Calculated properties

Within rev-vdW-DF2, WOBrCl3 [P1] is found to have a calculated lowest direct bandgap of 1.410 eV.
SnSb2O6 [C2/c] was studied in M06-SX, where its calculated lowest direct bandgap equals 0.631 eV.
Within HSE06, La3CuSnS7 [P63] is found to have a calculated lowest direct bandgap of 3.002 eV, a polycrystalline shear modulus in the Voigt-Reuss-Hill approximation of 28.24 GPa, an aggregate Young's modulus Y (VRH) of 72.85 GPa, an elastic constant C11 of 108.2 GPa, an elastic constant C12 of 34.56 GPa and an elastic constant C13 of 46.73 GPa.
Rb2SrCdSb2 [P-4m2] was studied in DD-PBE0, where its calculated lowest direct bandgap equals 1.225 eV.
Within evGW@r²SCAN, Ca2B2SiO7 [P-421m] (+2% uniaxial strain along [100]) is found to have a calculated lowest direct bandgap of 9.380 eV.
Within r²SCAN+D3(BJ), wurtzite ZnTe [P63mc] (started as wurtzite) is found to have a calculated lowest direct bandgap of 1.831 eV. When ZnTe (P63mc) is measured, the band gap is 2.3 eV (nanostructure, micro-photoluminescence of single nanowires at room temperature).
delafossite InAgO2 (+3.38% shear strain between [1-100] and [11-20]) was studied in LDA, where its calculated lowest direct bandgap equals 0.929 eV. Experiment gives unstrained InAgO2 (3-layer polytype, R-3m) a smallest direct gap of 3.0 eV (powder, diffuse reflectance).
InO [P41212] was studied in HSE06, where its calculated lowest direct bandgap equals 3.658 eV and its median energy of optical excitations equals 6.423 eV.
Within SCAN0, Pb3HfMn2O9 [P-3m1] is found to have a calculated lowest direct bandgap of 3.468 eV and a largest single-site spin moment (m_max) of 2.850 μB.
Within r²SCAN, Cu2MgGeSe4 [I-4] is found to have a calculated lowest direct bandgap of 0.521 eV.
C5H10N2O6 [P21] (at 4 GPa) was studied in HLE17, where its calculated lowest direct bandgap equals 5.191 eV.
KSnSb [P63mc] was studied in WC, where its calculated lowest direct bandgap equals 0.394 eV.
Within r²SCAN, ilmenite-type CdSnO3 (-1% uniaxial strain along [11-20]) is found to have a calculated lowest direct bandgap of 1.895 eV. Experimentally, unstrained CdSnO3 (ilmenite, R-3) has a band gap of 3.07 eV.
Sr2LaTaO6 [C2/m] was studied in r²SCAN, where its calculated lowest direct bandgap equals 4.444 eV.
monoclinic InNbO4 (-0.8% uniaxial strain along [100]) was studied in WC, where its calculated lowest direct bandgap equals 3.250 eV.
Ga8Se5S3 [P3m1] (-1% biaxial strain in the (0001) plane) was studied in r²SCAN+D3(BJ), where its calculated lowest direct bandgap equals 1.904 eV.